DFT results

monoclinic TaNbN [P2₁/m, #11] was studied in PBEsol, where its V/N equals 13.3 Å³/atom.
Within MACE-MPA-0 (machine-learned potential), tetragonal FeNi₆Al [P4/mmm, #123] is found to have a V/N of 11.2 Å³/atom.
Within HSE06, tetragonal CaRh₂Ge₂(100) [P4/nmm, #129] (4.2 Å thick film) is found to have a theoretical E_gap of 0.00 eV.
monoclinic BaYCuSe₃(010) [P2₁/m, #11] (4.1 Å thick film) was studied in r2SCAN, where its surface energy equals 0.55 J m⁻².
Within r2SCAN, hexagonal SrZn₂(11-20) [P6₃/mmc, #194] (8.7 Å thick film) is found to have a surface energy of 0.71 J m⁻².
A slab model of the (001) surface of Ir₂RhAl₈ (thickness: approx. 11 Å, indexing: ordered cell, substitution: Ga for outermost Al) was studied in HSEsol (remark: doubtful), where its E_vac − EF equals 4.63 eV.
A sheet of AsP3 [Cm] (4 layers) was studied in r2SCAN+rVV10, where its theoretical smallest direct gap equals 0.446 eV.
Within LDA, Ga_Al (site 1 of 2) in trigonal Cu₃Al [P3m1, #156] (doped with 12.5% gallium) (remark: doubtful: the k-mesh, or the interpolation on it, may be too coarse) is found to have a N(E) within ~0.4 eV of EF of 0.290 states/eV per atom.
The (001) surface of TiAl2 [I41/amd] (12.1 Å film) was studied in r2SCAN+rVV10, where its N(E) within ~0.2 eV of EF equals 0.458 states/eV per atom.
Within vdW-DF2, Pd_Cu⁰ in cubic ScPdCuSn [F-43m, #216] (32-atom simulation cell) is found to have a N(E) within ~0.4 eV of EF of 0.406 states/eV per atom.
Within HSE06, orthorhombic Ti₃Ru₃Ni₂Al₂(010) [Amm2, #38] (8.3 Å thick film) is found to have a theoretical E_gap of 0.00 eV.
A slab model of the (010) surface of PdZn₅ (thickness ≈ 12 Å, Mg substituted for the outermost Zn) was studied in r2SCAN (remark: doubtful), where its N(E) within ~0.2 eV of EF equals 0.276 states/eV per atom.
Within PBEsol+DMFT, tetragonal CoPtNi₂ [I-4m2, #119] is found to have a largest screened d-shell local moment in the paramagnetic phase of 1.431 μB and a maximum instantaneous local moment of a d shell of 1.837 μB.
Within HSE06+D3(BJ), a two-dimensional crystal of orthorhombic GeAs₂ (germanium diarsenide) [Pbam, #55] (layer number N = 1) is found to have a theoretical smallest direct gap of 1.849 eV and a hole effective mass mh* harmonically averaged over directions of 0.569 m₀. When bulk GeAs2 (Pbam) is measured, the band gap is 1.06 eV.
N_B in orthorhombic Ta₅GaB₂ [Fmmm, #69] (sublattice concentration 1/8) was studied in r2SCAN, where its substitution energy equals 0.63 eV.
Within TASK, the (110) surface of WCr8 [I4/mmm] (18.2 Å film) is found to have a N(E) within ~0.2 eV of EF of 0.704 states/eV per atom.
Within MS-B86bl, tetragonal Mg₂AuSn(110) [P4/mmm, #123] (11.5 Å thick film) is found to have an E_vac − EF of 3.93 eV.
monoclinic Al₆P₅Sb [C2, #5] was studied in PBEsol, where its theoretical smallest direct gap equals 1.040 eV.
Within r2SCAN, a neutral Cl vacancy in RbMnCl3 [Pm-3m] (40-atom cell) (remark: doubtful) is found to have a maximum spin magnetic moment on a single atom of 4.407 μB.
V_Cr⁰ in tetragonal CrCoAl₅ [P4/mmm, #123] (28-atom simulation cell) was studied in MVS, where its N(E) within ~0.4 eV of EF equals 0.346 states/eV per atom, its spin polarisation near the Fermi level equals 1.65 %, its net μ_spin per cell equals 10.15 μB and its maximum spin magnetic moment on a single atom equals 3.327 μB.
Within r2SCAN+rVV10, Nb_Si (site 1 of 2) in monoclinic SiO₂ (silicon(IV) oxide) [C2/c, #15] (sublattice concentration 1/18) is found to have a substitution energy of 2.86 eV.
Within r2SCAN, rhombohedral SrBiO₃ [R-3, #148] is found to have a V/N of 15.7 Å³/atom. Measurements on SrBiO3 (P21/c) find a volume of 15.38 Å³/atom (diffraction).
Within PBEsol, monoclinic Co₃C₂Se₂O₁₀ [C2/m, #12] (remark: doubtful: the moment doesn't fit the electron count, so bands are partly filled on this k-mesh) is found to have a maximum spin magnetic moment on a single atom of 2.425 μB.
Within PBEsol, Sn_Se⁰ (3-fold site) in cubic Cr₄SnSe₈ [F-43m, #216] (26-atom simulation cell) is found to have a N(E) within ~0.4 eV of EF of 0.393 states/eV per atom, a spin polarisation near the Fermi level of 7.73 %, a net μ_spin per cell of 22.17 μB and a maximum spin magnetic moment on a single atom of 2.848 μB.